Calculated properties

When Mg2AgAlSe4 in I-42m is calculated with MACE-MPA-0 (machine-learned potential), the average volume per atom is 26.2 Å^3/atom.
When Co<sub>3</sub>PtNi<sub>3</sub> in P6<sub>3</sub>/m is calculated with PBEsol, the average volume per atom is 11.2 Å^3/atom.
We ran PET-OMat-S (machine-learned potential) on ordered Na<sub>2</sub>Mg<sub>0.5</sub>Zn<sub>0.5</sub>Cl<sub>2</sub>Br<sub>2</sub> in Immm and found that its average volume per atom is 26.7 Å^3/atom.
We ran r2SCAN+rVV10 on ordered Sn<sub>0.5</sub>Si<sub>1.5</sub>S<sub>3</sub> in R3 and found that its average volume per atom is 21.5 Å^3/atom.
When ordered Ba<sub>1.5</sub>Sr<sub>2.5</sub>CaZn in Imm2 is calculated with PBEsol, the average volume per atom is 43.3 Å^3/atom.
When CdZn<sub>2</sub>SSe<sub>2</sub> in Cm is calculated with Stillinger-Weber (force field), the average volume per atom is 23.5 Å^3/atom.
When SrBi<sub>2</sub>S<sub>6</sub> in P-31m is calculated with r2SCAN, the average volume per atom is 28.2 Å^3/atom.
When Ca<sub>3</sub>YZr<sub>2</sub>N<sub>6</sub> in C2/m is calculated with PBEsol, the average volume per atom is 13.5 Å^3/atom.
We ran PBEsol on Cu<sub>5</sub>AgAl<sub>9</sub> in C2 and found that its average volume per atom is 14.2 Å^3/atom.
We ran SevenNet-0 (machine-learned potential) on MnFe3 in P63/mmc and found that its average volume per atom is 10.7 Å^3/atom.
We ran r2SCAN on Sr4Cu4Si7Ge in Cm and found that its average volume per atom is 19.4 Å^3/atom.
We ran HSE06 on Ba<sub>2</sub>CdAsBi in Cmc2<sub>1</sub> and found that its average volume per atom is 36.3 Å^3/atom.
We ran PET-MAD-S 1.6 (machine-learned potential) on Mg<sub>6</sub>BiSbN in F-43m and found that its average volume per atom is 19.9 Å^3/atom.
When ordered Cd<sub>0.2</sub>Zn<sub>0.8</sub>Se<sub>0.6</sub>Te<sub>0.4</sub> in C2 is calculated with r2SCAN, the average volume per atom is 26.2 Å^3/atom.
We ran r2SCAN on Ti<sub>2</sub>Ru<sub>4</sub>Ni<sub>2</sub>AlSi<sub>3</sub> in I4mm and found that its average volume per atom is 12.8 Å^3/atom.
We ran MACE-MPA-0 (machine-learned potential) on Sr2Cu3O5 in Immm and found that its average volume per atom is 12.7 Å^3/atom.
When Mo<sub>6</sub>C<sub>5</sub> in C2/m is calculated with PET-MAD-S 1.6 (machine-learned potential), the average volume per atom is 11.4 Å^3/atom.
When magnesium monosulfide in Cmc2<sub>1</sub> is calculated with r2SCAN, the average volume per atom is 22.6 Å^3/atom. As measured, MgS (Fm-3m) has a volume of 17.61 Å³/atom (diffraction).
When LaBiO<sub>2</sub>Se in P2<sub>1</sub>/m is calculated with HSE06, the average volume per atom is 21.0 Å^3/atom.
We ran LDA on Sc4Co in I4/m and found that its average volume per atom is 19.0 Å^3/atom.
When Fe<sub>9</sub>AlGa<sub>2</sub> in P-3m1 is calculated with PBEsol, the average volume per atom is 11.7 Å^3/atom.
When Zr2Ag4Zn3 in Fmmm is calculated with PBEsol, the average volume per atom is 16.5 Å^3/atom.
When barium hydride nitride in P-3m1 is calculated with r2SCAN, the average volume per atom is 23.0 Å^3/atom. In the lab, Ba2NH (R-3m) shows a volume of 23.97 Å³/atom (293 K, diffraction).
When La<sub>4</sub>SbSe<sub>2</sub>S in Imma is calculated with PBEsol, the average volume per atom is 28.2 Å^3/atom.
When CaB<sub>2</sub>F<sub>8</sub> in C2/m is calculated with r2SCAN+rVV10, the average volume per atom is 11.5 Å^3/atom. Experiment gives CaB2F8 (Pbca) a volume of 12.56 Å³/atom (diffraction).
When CsHg in P-1 is calculated with r2SCAN, the average volume per atom is 48.8 Å^3/atom.
We ran r2SCAN+rVV10 on Pt<sub>2</sub>Ni in I4<sub>1</sub>/amd and found that its average volume per atom is 13.8 Å^3/atom.
When BaCa<sub>4</sub>Zn in P4/mmm is calculated with PET-OMAD-S (machine-learned potential), the average volume per atom is 37.0 Å^3/atom.
When Ca<sub>2</sub>SnTe<sub>3</sub> in Immm is calculated with HSE06, the average volume per atom is 32.6 Å^3/atom.
When Ba<sub>2</sub>SrLaRuZnO<sub>8</sub> in Amm2 is calculated with r2SCAN, the average volume per atom is 14.8 Å^3/atom.
When Fe<sub>6</sub>CoPt<sub>2</sub>Ni in P4mm is calculated with SevenNet-l3i5 (machine-learned potential), the average volume per atom is 12.6 Å^3/atom.
We ran r2SCAN on Ca<sub>2</sub>Mg<sub>3</sub>InZn<sub>8</sub> in P-4m2 and found that its average volume per atom is 18.9 Å^3/atom.